Computed values

Formula & Symmetry & Case & Theory & Remark & Result & experiment \\
\hline
BiSc₃S₆ & P2₁/m & temperature: 900, bands: hse06, doping: 19 & Boltzmann transport at a constant relaxation time (r2SCAN's bands fitted to HSE06's, without spin-orbit coupling) & - & S (p = 10¹⁹ cm⁻³, T = 900 K, constant τ) 468 uV/K; m*_cond (10¹⁹ holes/cm³, 900 K) 1.40 m_0; Fermi surface complexity factor at a hole concentration of 10¹⁹ cm⁻³ and 900 K 0.9; maximum p-type power factor at 900 K (τ = 10 fs) 18.9 μW/(cm K²); maximum p-type power factor along the best axis at 900 K (τ = 10 fs) 47.2 μW/(cm K²); best-to-worst-axis S²σ ratio at 900 K, at the hole concentration that maximizes the best-axis S²σ 12.5 & - \\
coesite (SiO2) & C2/c & - & a photodiode's simulation (drift-diffusion, with HSE06's gap and AMSET on r2SCAN's bands) & - & quantum efficiency η at λ = 248 nm 0.00 % & - \\
wurtzite-stannite CZTS & - & - & Boltzmann equation in r2SCAN & - & relative coherence contribution to the lattice thermal conductivity at room temperature (BTE, r2SCAN) 2.00 %; ratio of maximum to minimum directional lattice thermal conductivity at room temperature from the Boltzmann transport equation with the r2SCAN functional 1.16; smallest principal value of the lattice thermal conductivity tensor at room temperature from the Boltzmann transport equation with r²SCAN 8.14 W/m-K; average phonon linewidth-to-frequency ratio at room temperature from the Boltzmann transport equation with r2SCAN 2.00 %; κ_l,avg (300 K, phonon BTE, r2SCAN) 8.93 W/m-K & Cu2ZnSnS4 (I-4): thermal conductivity 4.72 W/(m K) (300 K) \\
BiTa₇O₁₉ & P-6c2 & - & HSE06 hybrid DFT & - & calculated bandgap energy 4.5 eV & - \\
I-Cu2WS4 & I-42m & - & TASK & - & calculated bandgap energy 1.9 eV & optical gap 2.1 eV (roughly, at an unstated temperature, by diffuse reflectance, on a powder) \\
orthorhombic CaHfO3 & Pnma & gap: HSE06, wavelength: 589, thickness: 500 & an independent-particle absorption spectrum (r2SCAN, shifted to HSE06's gap) & - & calculated absorption onset relative to the band gap 0.13 eV; real refractive index (589 nm) 1.99; double refraction for 589 nm light 0.016 & - \\
PtZn₂Ga & P6₃/mmc & - & r2SCAN meta-GGA & - & bulk modulus 134 GPa & - \\
MgCdSn₂P₄ & I-4 & - & DD-RSH-CAM with spin-orbit coupling & - & calculated DD-RSH-CAM direct–fundamental gap difference E_g,dir − E_g 0.00 eV & - \\
Ga2TiO5 & Cmcm & - & r2SCAN+rVV10 & - & elastic shear modulus 74 GPa; E 198 GPa & - \\
Zn₂BeO₃ & Imm2 & - & AMSET without the carriers' screening of phonons (r2SCAN's bands fitted to HSE06's, with spin-orbit coupling) & - & relative contribution of polar optical phonons to electron scattering in the pure crystal at 600 K 92 %; AMSET n-type PF_best/PF_worst at 600 K and the optimal doping for the best axis 1.1; n-type PF_max at 600 K (AMSET, best axis) 2.2 μW/(cm K²); n-type electrical conductivity from AMSET at a carrier density of 10¹⁹ cm⁻³ and T = 600 K 39 S/cm; μ_e (n = 10¹⁹ cm⁻³, 600 K, AMSET) 24 cm²/(V s) & - \\
Ca₃Ni₃Al & Cmcm & - & r2SCAN, for the best-conducting or the mean polarisation & above a zero of ε1 at 6.31 eV that is too damped to count & ħω_p of the lowest plasmon (most conductive polarisation or polarisation average) 11.96 eV & - \\
LiBa3Ir2O9 & P63/mmc & - & r2SCAN meta-GGA & the magnetic order is undecided & maximum local magnetic moment 0.79 μB; μ_0M_s 0.00 T & - \\
MgMo2O4 & Fd-3m & gap: own, wavelength: 193, period: 100, width: 30, height: 150 & Meep, on r2SCAN+U & - & wire-grid polarizer extinction ratio at 193 nm 16.2 dB; pass-axis transmittance of the wire grid at 193 nm 28 % & - \\
CaBiO₃ & P2₁/c & (111)-oriented surface & r2SCAN+rVV10 & - & surface energy 1.0 J m⁻² & - \\
D022 NbAl3 & I4/mmm & - & r2SCAN+rVV10 & - & bulk modulus 138 GPa & - \\
antiperovskite Ca₃BiN & Pm-3m & - & AMSET (on r2SCAN's bands) & - & μ_n (photodiode) 137.8 cm²/(V s); mobility μ_p of holes in the photodiode material 362.4 cm²/(V s) & - \\
thallium gallium telluride & I4/mcm & - & r2SCAN+rVV10 & - & ΔH_f -0.4 eV atom⁻¹ & - \\
Zn₂Si₂SbAs₃ & C2 & - & r2SCAN's bands fitted to HSE06's (with spin-orbit coupling) & - & E_g of the adopted band structure in HSE06 with spin-orbit interaction 1.30 eV & - \\
NbSe₂Cl₂ & P-1 & - & HSE06 hybrid DFT & - & calculated bandgap energy 1.9 eV & - \\
FeB-type zirconium monogermanide & - & (110)-oriented surface & r2SCAN meta-GGA & - & E_vac − E_F 3.6 eV & - \\
scandium monobromide & R-3m & - & r2SCAN+D4 & the magnetic order is undecided & maximum local magnetic moment 0.42 μB; μ_0M_s 0.19 T; magnitude of the spin polarisation of the Fermi-level density of states 71 %; energy of the lowest non-ferromagnetic order relative to the ferromagnetic state 1 meV per magnetic atom & - \\
La₄Bi₃Te & I4/mmm & - & r2SCAN+rVV10 & - & volumetric mass density 7.62 g/cm³; signed distance to the hull of all other phases (positive above) -1 meV per atom; cohesive energy E_c 4.85 eV atom⁻¹; density of states at the Fermi level 0.30 per eV per atom & - \\
CaIn₅O₈ & F-43m & - & r2SCAN meta-GGA & - & elastic shear modulus 42 GPa; E 113 GPa & - \\
ditungsten nitride & P6₃/mmc & - & r2SCAN+rVV10 & without scattering by electrons; metallic, and in good metals electrons carry most of the heat; the lattice part leaves out scattering by electrons, so may be too high & electronic thermal conductivity at room temperature from the Wiedemann–Franz law (r2SCAN) 33.00 W/m-K; κ_L along a at room temperature (BTE, r2SCAN) 169.25 W/m-K; b-axis κ_l at room temperature obtained by solving the BTE with the r²SCAN functional 169.25 W/m-K; c-axis κ_lat at room temperature from first-principles Boltzmann transport (r²SCAN) 48.64 W/m-K; lattice contribution to the thermal conductivity at room temperature (directional average, single isotope per element, r2SCAN + BTE) 179.18 W/m-K; lattice thermal conductivity along the most conductive direction at room temperature (BTE, r2SCAN) 169.25 W/m-K & - \\